DFT results

* SnSeTe, sheet, on the lattice of MoSeTe: DFT-PBEsol (remark: doubtful) work function 5.16 eV
* orthorhombic LiAgCl<sub>2</sub> (Pmn2<sub>1</sub>): DFT-r2SCAN (remark: without LO-TO splitting) highest zone-center phonon frequency 355 cm⁻¹
* cubic HfO2 (Fm-3m): DFT-PBEsol mean electron effective mass 0.80 electron masses
* wurtzite BP (P63mc), +1% biaxial strain in the (0001) plane: GFN1-xTB (tight binding) energy relative to the unstrained cell 3.120 meV/atom, mean in-plane stress, positive in tension 4.101 GPa
* monoclinic MnCl<sub>2</sub> (C2/m), shear strain of +2.25% between the [100] and [010] directions: rev-vdW-DF2 largest spin moment on one atom 4.401 μB, energy relative to the unstrained cell 0.676 meV/atom, shear stress 0.433 GPa
* monoclinic Ti<sub>4</sub>Nb<sub>4</sub>C<sub>5</sub> (Cm), +3.6% isotropic strain within the (001) plane: DFT-PBEsol density of states within about 0.4 eV of the Fermi level 0.485 states/eV per atom, energy relative to the unstrained cell 34.81 meV/atom, mean in-plane stress, positive in tension 11.95 GPa
* TiWMoSi6 (Fmm2): WC density of states within about 0.2 eV of the Fermi level 0.323 states/eV per atom
* rhombohedral Bi, uniaxial [1-100] strain of +1.5%: AM05 volume 34.9 Å³ per atom [measured: unstrained Bi (R-3m): volume 34.99 Å³/atom (4 K, diffraction)]
* trigonal Hf<sub>2</sub>ZrS<sub>5</sub>Se (P3m1), +0.75% isotropic strain within the (0001) plane: GLLB-SC theoretical smallest direct gap 2.072 eV
* orthorhombic ordered Sn<sub>0.5</sub>Ge<sub>0.25</sub>Si<sub>0.25</sub> (Pmm2), +3% isotropic strain within the (001) plane: DFT (LDA) volume 27.3 Å³ per atom
* rhombohedral CeC<sub>3</sub>O<sub>6</sub>H<sub>3</sub> (R3m), +2% (0001) biaxial strain, out-of-plane dimension fixed: DFT-PBEsol net magnetic moment 0.08 μB per atom
* orthorhombic CsCoTlF<sub>6</sub> (Imma): PBE+U largest spin moment on one atom 2.780 μB